Crystal; Space group; Case; expt.; Functional; Remark; Result
In4AsN2P; Cm; -; -; AM05; doubtful: it includes the strain energy of another functional's geometry; formation energy referenced to the Cm phases of In4N3P and In4As3P 87.92 meV atom⁻¹
tetragonal Hf3Co2Cu; P4/mmm, no. 123; -; -; hybrid DFT (HSE06); without LO-TO splitting; highest-frequency Γ mode without LO–TO splitting 200 cm-1
Na2CdSiSe2Te2; C2; -; -; DFT (PBEsol); -; static dielectric constant 14.0
AgPtCu4; F-43m; -; -; DFT (PBEsol); -; compression modulus 174 GPa
PdCoO2 delafossite; -; shear strain of +1.2% between the [11-20] and [0001] directions; unstrained PdCoO2 (delafossite, R-3m): band gap 0 eV (metallic, no gap); DFT (r2SCAN); -; calculated band-gap energy 0.00 eV
rhombohedral perovskite KNbO3; -; -; KNbO3 (Amm2): static permittivity 1000 (single crystal, component paired with r42); DFT (PBEsol); -; static dielectric constant 43.7
trigonal VZr3Ti2N6; P-3m1, no. 164; -; -; DFT (PBEsol); -; "DOS within ~0.4 eV of EF 0.478 states/eV per atom; VRH shear modulus G 168.6 GPa; Hill-averaged Young's modulus 421.4 GPa; elastic stiffness constant C11 481.3 GPa; elastic stiffness constant C12 150.7 GPa; elastic stiffness constant C13 197.9 GPa"
Au2Cu3; I4/mmm; at 12 GPa; -; optB88-vdW; -; DOS within ~0.2 eV of EF 0.277 states/eV per atom
tetragonal ZrTe; P4/nmm, no. 129; +2.4% (001) biaxial strain, out-of-plane dimension fixed; -; HSE06+D3(BJ); -; "elastic strain energy 20.03 meV atom⁻¹; mean in-plane normal stress in the tension-positive convention 5.585 GPa"
orthorhombic InGaB2N4; Amm2, no. 38; -; -; AM05; -; atomic volume 9.2 Å3/atom
Sn4ZnPbS2Te4; Cm; -; -; DFT (PBEsol); -; compression modulus 26 GPa
trigonal In2AlN2As; P3m1, no. 156; -; -; AM05; -; calculated band-gap energy 0.00 eV
In2ScAlAs4; R3m; -; -; DFT (PBEsol); without LO-TO splitting; highest-frequency Γ mode without LO–TO splitting 351 cm-1
cubic NaRa2O6Br; Fm-3m, no. 225; -; -; DFT (r2SCAN); -; "density 7.404 g/cm^3; mean nearest-neighbor separation 2.095 Å; lattice parameter along the a axis 8.358 Å; average Br-site bond length (6 nearest neighbors) 1.806 Å"
orthorhombic YSc2InN4; Cmmm, no. 65; +1% equibiaxial strain in (001); -; PET-OMAD-S (machine-learned potential); -; softest optical mode frequency at q = 0 (negative if unstable) 112.3 cm-1
orthorhombic MnPt3O6; Cmmm, no. 65; -; -; r2SCAN+rVV10; not the ground state; max. atomic spin moment ms 4.384 μ_B
tetragonal AuIn; I4_1/amd, no. 141; -; -; hybrid DFT (HSE06); -; "DOS within ~0.2 eV of EF 0.333 states/eV per atom; average Fermi velocity 12.07 10⁵ m/s"
rhombohedral HfSH2; R3m, no. 160; -; -; DFT (r2SCAN); without LO-TO splitting; highest-frequency Γ mode without LO–TO splitting 1461 cm-1
hexagonal MgPdGa; P-6m2, no. 187; -; -; hybrid DFT (HSE06); -; softest optical mode frequency at q = 0 (negative if unstable) 76.57 cm-1
rhombohedral Ca4TeSe3; R-3m, no. 166; -; -; DFT (PBEsol); -; static dielectric constant 12.3
monoclinic Ca2ZrTiO6; C2/m, no. 12; -; -; DFT (PBEsol); without LO-TO splitting; highest-frequency Γ mode without LO–TO splitting 796 cm-1
orthorhombic CuGeO3; Pmma; -1.5% uniaxial strain along [010]; unstrained CuGeO3 (orthorhombic, Pmma): highest zone-centre phonon 880 cm⁻¹ (powder, 300 K, FT-Raman spectroscopy); HSE06+D3(BJ); "not the ground state; without LO-TO splitting"; highest-frequency Γ mode without LO–TO splitting 903 cm-1
hexagonal Mo3Rh2Co; P-6m2, no. 187; -; -; PET-OMat-S (machine-learned potential); without LO-TO splitting; highest-frequency Γ mode without LO–TO splitting 240 cm-1
scheelite-type YVO4; -; -; YVO4 (zircon type, I41/amd): refractive index 1.98 (at 589 nm, synthetic); HSE06+BSE; -; "ground-state direct-exciton binding energy 1.271 eV; lowest bright exciton energy 3.525 eV; BSE refractive index at 589 nm 2.213"